DFT results

Compound, Space group, Method, Atomic volume [Å³/atom], experiment
Zr4Rh, I4/m, r²SCAN, 20.8, -
Ni3MgY2Ge4, P-4m2, r²SCAN, 16.8, -
Ag2K3Cl7, I4/mmm, r2SCAN+rVV10, 26.5, -
Ba6Te5Se, C2/m, r2SCAN+rVV10, 41.9, -
C20H22CuO4, P-1, r2SCAN+rVV10, 8.8, "volume 9.81 Å³/atom (298 K, diffraction)"
CdPb2O2F2, C2/m, r2SCAN+rVV10, 17.4, -
Ru2ZrIn, Fm-3m, r²SCAN, 16.8, -
CsOsH2Br8, P-1, r2SCAN+rVV10, 28.1, -
ScCo2B2, I4/mmm, r²SCAN, 10.1, -
Mg3Pt7, C2/m, r²SCAN, 15.3, -
NpCdNaBr6, P-31c, r2SCAN+U, 33.0, -
Sc4RhCu3, Pmmm, r²SCAN, 16.9, -
SnInF3, Cmcm, r2SCAN+rVV10, 18.5, -
SnGa4Ag5, C2/m, r²SCAN, 18.2, -
Au5PdMg6, Immm, r²SCAN, 17.2, -
CeTlTeS, R3m, r2SCAN+rVV10, 32.2, -
Bi2Pb2RbCs, Imm2, r2SCAN+rVV10, 40.4, -
MnScSe3, R-3, r²SCAN, 22.6, -
VNaOF4, P21/c, r²SCAN, 13.2, -
Pd2La2Sr, P4/mbm, r²SCAN, 28.4, -
C16H15FN2Pd, C2/c, r2SCAN+rVV10, 9.9, -
C22H18Cl2N2Pd, P-1, r2SCAN+rVV10, 10.0, "volume 11.11 Å³/atom (200 K, diffraction)"
Zn3CuLa3, Imm2, r²SCAN, 24.5, -
CrCaCsCl6, P312, r2SCAN+U+rVV10, 32.3, -